Simulation summary

formula & symmetry & system & method & remark & result & experiment \\
\hline
CoCrO4 & Pnma & - & GGA-PBEsol & doubtful: the cells may be in different spin or electronic states, so their differences needn't come from the stated change & a 9.872 Å; cell length b 5.559 Å; unit-cell edge length c 4.524 Å; crystallographic density Dx 4.680 g/cm^3 & CoCrO4 (phase not stated): density 4 g/cm³ (298 K) \\
tetragonal InSr2NbO6 & P4/mmm & - & r²SCAN & - & hole conductivity effective mass (directional harmonic mean) 0.630 mₑ & - \\
trigonal Sn2GeSi & P3m1 & +3% uniaxial strain along [0001], other dimensions held & PET-OMAD-S (machine-learned potential) & - & elastic strain energy 7.709 meV per atom; uniaxial stress (tension positive) 2.946 GPa & - \\
TaSnS4 & P2/m & on the lattice of TaPtS4 & PBE+D3(BJ) & - & mean NN distance 2.452 Å; avg. NN distance at the Sn site (6 neighbors) 2.546 Å & - \\
monoclinic MgZn3O4 & Cm & +2.4% biaxial strain in the (100) plane & rigid-ion Morse (force field) & - & V/N 11.8 Å3/atom & - \\
tetragonal CSi3 & P-4m2 & - & GGA-PBE & doubtful & mean density of states in a window of roughly ±0.2 eV centred on EF 0.124 states/eV per atom & - \\
monoclinic Rb2Fe3O4 & C2/c & - & PBE+U & - & a 15.29 Å; cell length b 6.620 Å; unit-cell edge length c 6.010 Å; conventional unit-cell parameter β 102.0 ° & - \\
tetragonal KCuTiN2 & P-4m2 & -0.5% biaxial strain in the (001) plane & PET-OMAD-S (machine-learned potential) & - & V/N 15.3 Å3/atom & - \\
orthorhombic tridymite (silica) & C222_1 & +3% uniaxial strain along [010] & non-SCC DFTB (tight binding) & - & elastic strain energy 3.280 meV per atom; uniaxial stress (tension positive) 2.731 GPa & - \\
rhombohedral ZnHfSb2 & R3m & - & GGA-PBEsol & - & computed smallest direct gap 1.142 eV & - \\
hexagonal ZnS (zinc sulphide) & P6_3mc & -0.8% biaxial strain in the (0001) plane & r²SCAN & - & V/N 19.3 Å3/atom & unstrained ZnS (16-layer polytype, P63mc): volume 19.78 Å³/atom (diffraction) \\
Sn2Si5C2Ge5 & R3m & +2% uniaxial strain along [0001], other dimensions held & optB88-vdW & - & mean density of states in a window of roughly ±0.4 eV centred on EF 0.109 states/eV per atom & - \\